First-principles data

compound & symmetry & functional & bulk modulus [GPa] & measured \\
\hline
copper titanium oxide (Cu$_3$Ti$_2$O$_6$) & #12 & r2SCAN+U & 73 & - \\
intermetallic K$_2$Au$_3$ & #71 & r2SCAN & 40 & - \\
Ca4ScN3 & R-3m & r2SCAN & 50 & - \\
Co2AuO4H & R-3m & r2SCAN+U & 222 & - \\
arsenic triselenide (As$_2$Se$_3$) & #5 & r2SCAN+rVV10 & 19 & As2Se3 (amorphous): bulk modulus = 14.37 GPa (298 K, adiabatic) \\
magnesium hafnium sulfide (MgHfS$_3$) & #148 & r2SCAN & 80 & - \\
scandium tantalum sulfide (Sc$_3$TaS$_7$) & #148 & r2SCAN & 55 & - \\
Li$_2$ZnGeSe$_4$ & #82 & PBEsol & 38 & - \\
CuSi$_2$P$_3$ & #9 & r2SCAN & 105 & - \\
Ba$_4$CaTiNb$_2$O$_{12}$ & #160 & r2SCAN & 128 & - \\
SiAsTe3 & R3m & r2SCAN & 28 & - \\
intermetallic AgGaAl$_2$ & #166 & r2SCAN+rVV10 & 91 & - \\
In4Al3P7 & Imm2 & r2SCAN & 77 & - \\
lithium palladium hydride (LiPdH$_3$) & #167 & r2SCAN & 66 & - \\
calcium indium phosphide (Ca$_5$In$_2$P$_6$) & #55 & r2SCAN & 58 & - \\
pyrite-type rhodium ditelluride & - & r2SCAN+rVV10 & 109 & - \\
Ni$_2$(AsO$_4$)Cl & #141 & r2SCAN+U & 131 & - \\
HP-bismuth oxide & - & r2SCAN & 42 & bulk modulus = 32.8 GPa (equation of state from high-pressure diffraction) \\
lithium aluminum nitride (Li$_{15}$Al$_2$N$_2$) & #156 & PBEsol & 24 & - \\
zinc hafnium tantalum nitride (Zn$_3$HfTaN$_5$) & #4 & r2SCAN & 155 & - \\
Mg3Zr12N16 & R-3m & r2SCAN & 241 & - \\
copper(II) hexafluorotitanate (CuTiF$_6$) & #13 & r2SCAN+U+rVV10 & 35 & - \\
Ir3SbTe2 & P-3m1 & r2SCAN+D4 & 144 & - \\
strontium manganese oxide (SrMn$_2$O$_3$) & #71 & r2SCAN+U & 117 & - \\
barium platinum silicide (BaPtSi$_3$) & #107 & r2SCAN & 96 & - \\
calcium vanadium oxide (Ca$_2$V$_5$O$_{14}$) & #1 & r2SCAN+U & 59 & - \\
barium oxide (BaO) & #216 & r2SCAN & 53 & BaO (rock salt, Fm-3m): bulk modulus = 75.4 GPa (298 K, adiabatic, Hill average of single-crystal constants, ultrasonic pulse) \\
iron chromium oxide (FeCrO$_3$) & #148 & r2SCAN+U & 222 & - \\
rock-salt ScSb & Fm-3m & r2SCAN+rVV10 & 73 & bulk modulus = 58 GPa \\
ThSi2 & I41/amd & r2SCAN & 111 & - \\
zirconium titanium oxide (Zr$_4$TiO$_5$) & #157 & r2SCAN+U & 200 & - \\
sodium trisulfide (Na$_2$S$_3$) & #15 & r2SCAN+rVV10 & 20 & - \\